Calculated properties

According to optB86b-vdW, TaSBr [R3m, rhombohedral] has a magnetization M of 0.0 μB per atom.
According to PBE, Li2Mn5F12 [C2/m, monoclinic] has a magnetization M of 0.8 μB per atom.
According to r2SCAN, LaPd2O4 [I4_1/a, tetragonal] (remark: the magnetic order is undecided) has a magnetization M of 0.1 μB per atom.
According to r2SCAN, RbAl(SO4)2 [P-3, trigonal] has a magnetization M of 0.0 μB per atom.
According to r2SCAN, LiGe [P42/mmc] has a magnetization M of 0.0 μB per atom.
At the r2SCAN level, Ti2SeS2 [Immm] (remark: the magnetic order is undecided) shows a magnetization M of 0.0 μB per atom.
According to PBE, MnCoGe [P4/nmm] has a magnetization M of 0.0 μB per atom. Measurements on MnCoGe (Pnma) find a saturation moment per atom of 1.387 μB (polycrystal, 5 K, SQUID magnetometry).
At the r2SCAN+rVV10 level, orthorhombic CoTe2 [Pnnm, orthorhombic] shows a magnetization M of 0.3 μB per atom.
According to r2SCAN, NaReSiO6 [P312, trigonal] has a magnetization M of 0.0 μB per atom.
At the r2SCAN level, hexagonal CoSe shows a magnetization M of 0.7 μB per atom.
At the r2SCAN level, CdMn2SnS4 [Cmmm] shows a magnetization M of 0.0 μB per atom.
At the r2SCAN+D4 level, Ti4Nb2C3I6 [C2/m] shows a magnetization M of 0.1 μB per atom.
At the r2SCAN level, Ag4P2O7 [Fmm2, orthorhombic] shows a magnetization M of 0.0 μB per atom.
According to r2SCAN, Cu2WS4 [P-42c, tetragonal] has a magnetization M of 0.0 μB per atom.
According to r2SCAN+rVV10, Li2SrCl4 [I-42m, tetragonal] has a magnetization M of 0.0 μB per atom.
At the r2SCAN+U+rVV10 level, Ag2MnCl4 [P-3m1, trigonal] shows a magnetization M of 0.0 μB per atom.